Computed values

When BaInAlTe4 [P4/nbm] is calculated with DD-r²SCANH with spin-orbit coupling, the calculated electronic band gap is 1.76 eV.
When Al<sub>2</sub>GeS [I-42d] is calculated with TASK, the calculated electronic band gap is 1.99 eV.
We ran vdW-DF-cx on Ta<sub>5</sub>Se<sub>2</sub> [I4/mmm] and found that its calculated electronic band gap is 0.00 eV.
We ran HSE06 hybrid DFT on LiMnHfSe4 [Imma] and found that its calculated electronic band gap is 0.48 eV.
We ran HSE06 hybrid DFT on In<sub>2</sub>Ge<sub>2</sub>O<sub>7</sub> (indium germanate) [P2<sub>1</sub>/c] and found that its calculated electronic band gap is 3.74 eV. When In2Ge2O7 (C2/m) is measured, the band gap is 4.43 eV.
When RbH<sub>3</sub>P<sub>2</sub>O<sub>6</sub> [P-1] is calculated with HSE06 hybrid DFT, the calculated electronic band gap is 7.49 eV.
When La<sub>4</sub>O<sub>4</sub>S<sub>3</sub> [Amm2] is calculated with HSE06 hybrid DFT, the calculated electronic band gap is 3.43 eV.
When Cu<sub>2</sub>ZnIn<sub>2</sub>S<sub>5</sub> [Cm] is calculated with HSE06 hybrid DFT, the calculated electronic band gap is 1.16 eV.
When SrRhTeO<sub>6</sub> [P312] is calculated with HSE06 hybrid DFT, the calculated electronic band gap is 1.82 eV.
When CsSb<sub>2</sub>S<sub>4</sub> [P-1] is calculated with HSE06+D3, the calculated electronic band gap is 1.75 eV. When it is measured, the optical gap is 2.05 eV (at an unstated temperature).
We ran GW (G0W0@r²SCAN) on forsterite (Mg2SiO4) [Pnma] and found that its calculated electronic band gap is 8.40 eV. In experiments on it, the band gap is 8.4 eV (forsterite, single crystal).
We ran HSE06 hybrid DFT on anticotunnite rubidium sulphide and found that its calculated electronic band gap is 3.09 eV.
We ran HSE06 hybrid DFT on RbV<sub>3</sub>O<sub>8</sub> [P2<sub>1</sub>/m] and found that its calculated electronic band gap is 3.48 eV.
We ran r²SCANh on Ca<sub>2</sub>TiO<sub>4</sub> [P4<sub>1</sub>22] and found that its calculated electronic band gap is 4.64 eV.
We ran an optimally tuned hybrid with spin-orbit coupling on β-sodium gallate and found that its calculated electronic band gap is 6.08 eV.
When Sc3GaC [Pm-3m] is calculated with r2SCAN meta-GGA, the calculated electronic band gap is 0.00 eV.
When Y<sub>3</sub>InO<sub>6</sub> [Pnnm] is calculated with HSE06 hybrid DFT, the calculated electronic band gap is 4.20 eV. As measured, Y1.5In0.5O3 (alloy, Ia-3) has a band gap of 4.7 eV (film, UV-vis transmission).
We ran DD-r²SCANH with spin-orbit coupling on LaY<sub>3</sub>Sc<sub>4</sub>O<sub>12</sub> [Pm] and found that its calculated electronic band gap is 7.06 eV.
We ran HSE06 hybrid DFT on Ca<sub>5</sub>Bi<sub>3</sub>O [I4/mcm] and found that its calculated electronic band gap is 0.00 eV.
We ran DD-RSH-CAM with spin-orbit coupling on ordered BeTe<sub>0.75</sub>Se<sub>0.25</sub> [P-4m2] and found that its calculated electronic band gap is 2.59 eV.
When Na<sub>2</sub>ZnRhO<sub>4</sub> [P2/m] is calculated with r2SCAN meta-GGA, the calculated electronic band gap is 0.00 eV.
We ran r2SCAN meta-GGA on RbPd<sub>2</sub>Tl<sub>9</sub> [P6/mmm] and found that its calculated electronic band gap is 0.00 eV.
When Ba3Ca2Si2N6 [C2/c] is calculated with HSE06 hybrid DFT, the calculated electronic band gap is 2.63 eV.
We ran HSE06 hybrid DFT on Rb4Hf3S14 [C2/c] and found that its calculated electronic band gap is 2.85 eV.